Computed values

PtI3 (space group P321) / HSE06 / theoretical band gap 0.00 eV
Al1 Co2 Ni1 (space group Fm$\bar{3}$m, no. 225) / LDA (VWN) / theoretical band gap 0.00 eV
NbNi2 (space group Immm), +1.2% shear strain between [001] and [100] / SOGGA / theoretical band gap 0.00 eV
RuCo2NiAl4 (space group P4/mmm), +2.4% biaxial strain in the (100) plane / HSE06 / theoretical band gap 0.00 eV
As3 B3 In1 Sb1 (space group P1, no. 1) / HSE06 / theoretical band gap 0.38 eV
Ag2 Ca3 Ga1 (space group P4/mmm, no. 123), -1% biaxial strain parallel to (100) / PBEsol / theoretical band gap 0.00 eV
C3H5N9 (space group P-1), +3% biaxial strain in the (001) plane, other dimensions held / GW (G0W0@HSE06) / theoretical band gap 6.96 eV
Hg1 Pb3 S5 Zn1 (space group R3m, no. 160) / HSE06 / theoretical band gap 1.40 eV
ordered CsLaTe$_{0.5}$Se$_{1.5}$ (space group P3m1, no. 156) / HSE06 / theoretical band gap 2.36 eV
LiCl (space group Pm-3m) / GW (G0W0@PBE) / theoretical band gap 6.72 eV; vs experiment: LiCl (NaCl structure, Fm-3m): band gap = 9.5 eV (approximate value)
Cd2 Ga1 Li1 S4 (space group I$\bar{4}$, no. 82), +4.5% biaxial strain parallel to (001) / HSEsol / theoretical band gap 2.51 eV
β-GaSe (space group P6$_{3}$/mmc, no. 194), uniaxial [0001] strain of +1% / HSE06+D3 / theoretical band gap 2.02 eV; vs experiment: unstrained GaSe (P63/mmc): band gap = 2.0 eV
I2 Sb1 (space group C2/m, no. 12) / M06-SX / theoretical band gap 1.27 eV
Cu3 Ni2 (space group Immm, no. 71), -1% biaxial strain parallel to (100) / HISS / theoretical band gap 0.00 eV
GeHfO3 (space group Pm-3m), at 9 GPa / PBEsol / theoretical band gap 1.56 eV
Hf1 Te5 (space group Cmcm, no. 63), uniaxial [100] strain of -3% / HSE06+D3(BJ) / theoretical band gap 0.00 eV; vs experiment: unstrained Hf1 Te5 (Cmcm): band gap = 0.01 eV (single crystal, 4.2 K, magneto-infrared Landau level spectroscopy)